crystal; space group; system; theory; remark; result; experimental value
MgGeO3; R32, no. 155; +2.4% biaxial strain in the (0001) plane, other dimensions held; PBEsol; -; theoretical min. direct gap 2.716 eV; unstrained MgGeO3 (Pbca): optical gap 5.68 eV (polycrystal, 295 K, diffuse reflectance)
gamma-CuTi-type TiAg; -; -; PBE; -; average volume per atom 17.2 Å^3/atom; TiAg (P4/mmm): volume 17.17 Å³/atom (diffraction)
Ga6AlN3As4; R3m, no. 160; -1% biaxial strain in the (0001) plane; PBEsol; -; "energy relative to the unstrained structure 2.012 meV per atom; avg. in-plane stress (+ = tension) -1.827 GPa"; -
Ga2AlP2Sb; P3m1; -; MACE-MPA-0 (machine-learned potential); -; frequency of the lowest Γ-point optical mode (negative values denote imaginary frequencies) 51.85 cm^-1; -
ordered GaSe0.5S0.5; -; 2D form, +0.5% biaxial strain in its plane; r2SCAN; doubtful; ionization potential 6.34 eV; -
Pb2HfSnO6; Pmm2; +1% biaxial strain in the (010) plane; r2SCAN; -; "longest Hf bond length in the first coordination shell 2.131 angstrom; strain along the (010) plane normal -0.726 %"; -
Lu; P63/mmc; +3% biaxial strain in the (0001) plane; optB88-vdW; -; "DOS within ~0.2 eV of EF 1.613 states/eV per atom; average vF 3.288 10⁵ m/s; energy relative to the unstrained structure 17.33 meV per atom; avg. in-plane stress (+ = tension) 3.169 GPa"; -
beta-quartz SiO2; -; at 4 GPa; rSCAN; -; theoretical min. direct gap 6.538 eV; SiO2 (P42/mnm) at ambient pressure: optical gap 8.75 eV (single crystal, 290 K, optical absorption threshold)
Pb3SnSeTe3; P4/mmm; -0.5% uniaxial strain along [110]; PET-OMAD-S (machine-learned potential); -; average volume per atom 31.5 Å^3/atom; -
TiO2; P3221, no. 154; -0.75% biaxial strain in the (0001) plane; PBEsol; -; average volume per atom 19.6 Å^3/atom; unstrained TiO2 (P42/mnm): volume 10.41 Å³/atom (diffraction)
rock-salt InN; Fm-3m; -; PBE+rVV10L; -; "Poisson's ratio from the Hill-averaged bulk and shear moduli 0.251; longitudinal sound speed in the polycrystalline material 5.995 km/s; speed of sound (shear waves, polycrystal) 3.458 km/s; Debye temperature from elastic constants 487.3 K"; InN (wurtzite, P63mc): Debye temperature 660 K (calorimetric, calorimetry)
CaInAs; P3m1, no. 156; -; SevenNet-0+D3(BJ) (machine-learned potential); -; ΔEf -0.68 eV/atom; -
Mg5In; R32, no. 155; -; PW91; -; ΔEf -0.05 eV/atom; -
Ba2PCl; R-3m, no. 166; -; LDA; -; "a 4.550 angstrom; c-axis lattice parameter 21.81 angstrom; ρ_calc 4.344 g/cm3; mean nearest-neighbour (NN) spacing 3.156 angstrom; shortest bond length from P to its first coordination sphere 3.114 angstrom; longest P bond length in the first coordination shell 3.114 angstrom"; a = 4.63, c = 22.71 Å (anti-α-NaFeO2 type), density 4.01 g/cm³ (anti-α-NaFeO2 type)
SrCaCu2O4; P4/mmm, no. 123; -1% biaxial strain in the (110) plane; AM05; -; average volume per atom 12.2 Å^3/atom; -
Si8C5Ge3; Pm; at 10 GPa; GFN1-xTB (tight binding); -; average volume per atom 13.6 Å^3/atom; -